Computed values

Compound	Space group	System	Theory	Remark	Result	expt.
orthorhombic titanium tungsten oxide TiWO$_5$	#31	-	MACE-MPA-0 (machine-learned potential)	-	cell volume per atom 13.7 Å3/atom	-
trigonal magnesium cadmium zinc oxide MgCdZnO$_3$	#156	(11$\bar{2}$0) facet, 10.1 Å film	DFT (PBE)	-	calculated bandgap energy 1.07 eV	-
Ba2Ti2S5O	I4/mmm	-	BLYP	doubtful: the cell and its end members may not have kept one structure	energy of mixing ΔE$_{mix}$ (reference states: BaTiO$_3$ and BaTiS$_3$, both in space group Pm$\bar{3}$m) 37.58 meV per atom	-
hexagonal rhodium monoboride (RhB)	#194	S on the B site, 1 in 16	DFT (PBEsol)	-	DOS near E$_F$ (about ±0.4 eV) 0.225 states/eV per atom	-
bcc lithium metal	-	(110) facet, 4.9 Å film	DFT (r2SCAN)	-	surface energy 0.49 J/m2	-
rhombohedral indium gallium sulfide In$_3$GaS$_6$	#146	-	DFT (PBE)	-	cell volume per atom 21.8 Å3/atom	-
L10 CoNi	P4/mmm	(110) surface, 10.3 Å film	DFT (PBEsol)	-	vacuum work function 4.89 eV	-
γ-gallium(II) selenide	-	-	DFT (r2SCAN)	doubtful: it includes the strain energy of another functional's geometry	formation enthalpy -0.68 eV/atom	GaSe (P-6m2): formation enthalpy -0.824 eV/atom (298 K)
orthorhombic CaCu$_2$Pt$_3$ intermetallic	#65	-	DFT (PBE)	doubtful: it includes the strain energy of another functional's geometry	formation enthalpy -0.45 eV/atom	-
t-hafnia	-	(100) facet, 3.6 Å film	HSE06@PBE	-	ionization potential 7.25 eV	-
face-centered cubic thorium	-	(110) facet, 5.3 Å film	DFT (r2SCAN)	-	surface energy 1.33 J/m2	-
tetragonal HfTi$_2$Fe intermetallic	#123	-	PET-OMat-S (machine-learned potential)	-	polycrystalline shear modulus in the Voigt-Reuss-Hill approximation 46.17 GPa; E$_{Hill}$ 123.0 GPa; elastic stiffness constant C$_{11}$ 221.6 GPa; elastic stiffness constant C$_{12}$ 65.74 GPa; elastic stiffness constant C$_{13}$ 86.51 GPa; elastic stiffness constant C$_{33}$ 180.8 GPa	-